Task: estimate the DFT-LDA result for PdNiCuSb [Pmmm].
Answer: density of states within about 0.2 eV of the Fermi level 0.664 states/eV per atom, mean Fermi velocity 4.579 10⁵ m/s, shear modulus (Hill average) 47.94 GPa, Young's modulus (Hill average) 132.0 GPa, Poisson's ratio (Hill average) 0.377 and longitudinal speed of sound in a polycrystal 4.786 km/s

Q: What does r2SCAN meta-GGA give for PbH3Br [#36]?
A: The calculated band gap is 3.54 eV.

Q: What does M05-2X give for TlF [Pbcm]?
A: The calculated band gap is 6.00 eV.

Task: estimate the PET-OMat-S (machine-learned potential) result for NiPdCoFe3 [#99].
Answer: volume 12.3 Å³/atom

Task: estimate the DFT-LDA result for a sheet of SnS (on the lattice of SnSe) (remark: doubtful).
Answer: hole mass (harmonic mean over directions) 0.264 m_e

Q: What does DFT (PBEsol) give for Na2HgSnCl6 [R3]?
A: The hole mass (harmonic mean over directions) is 1.168 m_e.

Q: What does rigid-ion Morse (force field) give for kyanite (Al2SiO5) [#2] (-1.5% uniaxial strain along [010])?
A: The energy relative to the unstrained cell is 1.988 meV/atom and the uniaxial stress, positive in tension is -4.660 GPa.

Q: What does DFT-LDA give for inverse Heusler CoFe2Ge?
A: The formation energy is -0.20 eV/atom.

Q: What does PET-OMat-S (machine-learned potential) give for Hg2Cd2MgS5 [#160] (at 8 GPa)?
A: The volume is 23.0 Å³/atom.

Q: What does BEEF-vdW give for Pt2SrAs [#122]?
A: The density of states within about 0.2 eV of the Fermi level is 0.302 states/eV per atom.

Task: estimate the SevenNet-l3i5 (machine-learned potential) result for Mn2NbV3 [#123].
Answer: lowest optical phonon at the zone centre (negative if imaginary) 99.20 cm⁻¹

Q: What does SevenNet-0 (machine-learned potential) give for NbIr2 [Cmcm] (remark: doubtful: it relaxed to a cell whose proportions differ from the given one's by over 8%; without LO-TO splitting)?
A: The highest zone-center phonon frequency is 203 cm-1.

Q: What does HSE06+D3 give for C10H10O2S2 [#15] (+1.5% biaxial strain in the (010) plane)?
A: The lattice constant a is 22.64 Å, the lattice constant b is 5.239 Å, the lattice constant c is 9.279 Å, the density is 1.462 g/cm³, the mean distance to the nearest neighbour is 1.180 Å and the shortest distance from O to its first shell of neighbours is 1.354 Å.
In the lab, C10H10O2S2 (C2/c) shows a = 22.175, b = 5.392, c = 9.083 Å (single crystal, 153 K, single-crystal X-ray diffraction, on the paper's own axes).

Task: estimate the GW (G0W0@r2SCAN) result for Al2In3PSb4 [#5] (+3% biaxial strain in the (001) plane, other dimensions held).
Answer: calculated band gap 0.71 eV

Q: What does PBEsol+DMFT give for NiV [#123] (-0.5% uniaxial strain along [001])?
A: The largest lasting moment of a d shell in the paramagnet is 0.242 μB, the largest instantaneous moment of a d shell is 1.909 μB and the mass enhancement of the quasiparticles is 1.393.

Task: estimate the r2SCAN meta-GGA result for In4AgCuNi6 [#139] (on the lattice of Ni6CuAgAl4).
Answer: density of states within about 0.4 eV of the Fermi level 0.418 states/eV per atom

Task: estimate the r2SCAN+rVV10 result for Cd3HgSe2Te2 [#160] (-3% biaxial strain in the (10-10) plane) (remark: doubtful: the gap is so narrow that the bands may be crossed or inverted).
Answer: calculated band gap 0.12 eV

Q: What does DFT-LDA give for Ag2Cs3I [#123] (remark: doubtful: it relaxed to a cell whose proportions differ from the given one's by over 8%)?
A: The bulk modulus is 16 GPa.

Q: What does BEEF-vdW give for Ni5Pt4 [#139] (+1.6% biaxial strain in the (001) plane)?
A: The net magnetic moment is 0.52 μB/atom.

Q: What does DFT (PBEsol) give for CuPd2CaSrGe3 [#1]?
A: The density of states within about 0.4 eV of the Fermi level is 0.557 states/eV per atom.

Q: What does HSE06 hybrid DFT give for PdNiCa2O6 [#146]?
A: The formation energy is -1.54 eV/atom.

Task: estimate the r2SCAN meta-GGA result for SnMnTl4F12 [#166] (+1% biaxial strain in the (0001) plane).
Answer: strain normal to the (0001) plane -1.167 %

Task: estimate the HSE06+D3 result for cytosine monohydrate (C4H7N3O2) [#14].
Answer: volume 9.0 Å³/atom
Measurements on it find a volume of 8.77 Å³/atom (97 K, diffraction).

Task: estimate the r2SCAN+rVV10 result for VCu3 [Fm-3m].
Answer: volume 11.8 Å³/atom